First-principles data

Crystal  Symmetry  Case  Functional  Remark  Result  experiment
Heusler MnCo₂Sn  -  -1.5% uniaxial strain along [110]  DFT (LDA)  -  mean density of states in a window of roughly ±0.2 eV centred on EF 0.350 states/eV per atom; mean magnitude of the group velocity on the Fermi surface 5.023 10⁵ m/s; spin polarization P close to the Fermi level 75.43 %; highest spin magnetic moment among all atomic sites 3.068 μB  unstrained MnCo2Sn (L2_1, Fm-3m): ordered moment 3.6 μB (for Mn)
Sb₂S₂Se  R-3m, #166  -2.25% biaxial strain in the (0001) plane, other dimensions held  DFT (LDA)  doubtful: it relaxed to a cell whose proportions differ from the given one's by over 8%; without LO-TO splitting  highest phonon wavenumber at q = 0 (without LO–TO splitting) 296 1/cm  -
Cu3AlGa2O6  C2/m  -  MACE-MPA-0 (machine-learned potential)  -  formation enthalpy -1.70 eV atom⁻¹  -
PtSnS₂Te₂  P3m1, #156  -  optPBE-vdW  -  mean atomic volume 26.5 Å³ per atom  -
1T-hafnium diselenide  -  +0.5% uniaxial strain along [0001]  r2SCAN+D3(BJ)  -  softest optical mode frequency at q = 0 (negative if unstable) 105.9 1/cm; lattice thermal conductivity (κxx + κyy + κzz)/3 at 300 K 9.229 W/(m·K); 300 K lattice thermal conductivity (LTC) transverse to the c axis 12.78 W/(m·K); κL along the c axis at 300 K 2.124 W/(m·K); mean κ_lat of the monoisotopic crystal at T = 300 K 9.325 W/(m·K)  -
Ge4MgSSe4  R3m  -  DFT-HSE06  -  mean atomic volume 22.4 Å³ per atom  -
InAl₄P₃As₂  I-4m2, #119  -  DFT-r2SCAN  without LO-TO splitting  highest phonon wavenumber at q = 0 (without LO–TO splitting) 451 1/cm  -
CaGeF6  R-3m  -  HSE06+BSE  -  binding energy of the lowest Q = 0 exciton 1.937 eV; index of refraction n at a wavelength of 589 nm accounting for electron-hole attraction 1.566  -
InGa₃PSb₃  Pmm2, #25  on the lattice of InAl3PSb3  DFT-HSE06  -  softest optical mode frequency at q = 0 (negative if unstable) 42.24 1/cm  -
ZrIrSb  F-43m  -  DFT-r2SCAN  -  calculated smallest direct gap 2.049 eV  smallest direct gap 1.9 eV (powder, diffuse reflectance)
TeO₂ (tellurium dioxide)  C2, #5  at 6 GPa  DFT-HSE06  -  mean atomic volume 13.7 Å³ per atom  TeO2 (P41212) at ambient pressure: volume 14.70 Å³/atom (diffraction)
Hf4C2SbP  P-6m2  -  DFT-HSE06  -  softest optical mode frequency at q = 0 (negative if unstable) 71.80 1/cm  -
ZnIn₂Se₄ (zinc indium selenide)  P-42m, #111  -  PET-OMAD-S (machine-learned potential)  -  G_VRH 19.14 GPa; VRH-averaged elastic modulus E 49.11 GPa; C11 52.99 GPa; C12 29.32 GPa; C13 30.73 GPa; C33 51.65 GPa  -
In₂Ga₂AsP₂Sb  P2, #3  at 1.5 GPa  PBEsol+D3  doubtful: the gap is so narrow that the bands may be crossed or inverted  calculated VBM–CBM gap 0.12 eV  -
Sr4GeSe5  I4  -  PET-OMAD-S (machine-learned potential)  -  bulk modulus K 43 GPa  -
CrRe₃Fe₂Al₂  Fmmm, #69  -  SevenNet-0 (machine-learned potential)  doubtful: it relaxed to a cell whose proportions differ from the given one's by over 8%  bulk modulus K 201 GPa  -
VTaP2  P-3m1  -  HSEsol  -  mean density of states in a window of roughly ±0.2 eV centred on EF 0.327 states/eV per atom; mean magnitude of the group velocity on the Fermi surface 3.336 10⁵ m/s  -
Zr₆PtBi₂  P-62m, #189  -  rev-vdW-DF2  doubtful: it includes the strain energy of another functional's geometry  formation enthalpy -0.54 eV atom⁻¹  -
Rh₄TiAl₅  P4/mmm, #123  -  DFT-r2SCAN  -  phonon-induced electrical resistivity parallel to the basal plane at 300 K 15.49 micro-ohm cm; c-axis resistivity due to electron-phonon scattering at 300 K 17.52 micro-ohm cm; electron-phonon coupling constant λ 0.197; mean free path of electrons at 300 K 17.86 nm  -
MgPd₂Ga  P4/mmm, #123  -  PET-OMat-S (machine-learned potential)  without LO-TO splitting  highest phonon wavenumber at q = 0 (without LO–TO splitting) 273 1/cm  -
ordered SiTe₁.₅S₀.₅  Cm, #8  -  r2SCAN+D4  doubtful: the cell and its end members may not have kept one structure  mixing enthalpy with respect to Ibam SiS₂ and Ibam SiTe₂ 25.33 meV atom⁻¹  -
Sc₄Ga₃N₇  Immm, #71  -  PET-OMat-S+D3(BJ) (machine-learned potential)  without LO-TO splitting  highest phonon wavenumber at q = 0 (without LO–TO splitting) 675 1/cm  -
ZnIn₂GeO₆  P-3m1, #164  on the lattice of ZnGa2GeO6  BEEF-vdW  -  softest optical mode frequency at q = 0 (negative if unstable) -38.10 1/cm  -
Cu₂GaBS₄  I-4, #82  +3% uniaxial strain along [100]  LC-ωPBE  -  calculated smallest direct gap 7.716 eV; energy relative to the unstrained structure 4.413 meV atom⁻¹; uniaxial tensile stress (negative in compression) 3.010 GPa  -